Computed values

With HSE06@PBE, we obtain for neutral S on the Se site (S(Se)) (site 2 of 3) in ordered InSe0.75S0.25 (P3m1) (32-atom cell) a computed largest gap near EF of 1.077 eV and a computed highest occupied to lowest unoccupied eigenvalue gap of 1.077 eV.

With PBE+U, we obtain for a Sn substitutional on Fe (Sn(Fe)) in Mn ferrite (I41/amd) (1 in 8) a computed largest gap near EF of 0.484 eV and a computed highest occupied to lowest unoccupied eigenvalue gap of 0.201 eV. Measurements on MnFe2O4 (Fd-3m) find a band gap of 1.5 eV (nanostructure, 6 nm, diffuse reflectance).